* 3R-CNb2S2: PBEsol+DMFT calculated band gap 0.00 eV [measured: CNb2S2 (MXene): band gap 0 eV (a metal, no gap)]
* ZnAl2Se4 [R-3m], +2% biaxial strain in the (0001) plane: DD-r2SCANH calculated band gap 2.26 eV [measured: ZnAl2Se4 (I-4): band gap 3.52 eV (at 13 K, by optical spectroscopy, on a single crystal)]
* Mg2O3Ta [P-3m1]: sX-LDA calculated band gap 0.00 eV
* CdN2Zr [P3m1]: DD-RSH-CAM calculated band gap 2.41 eV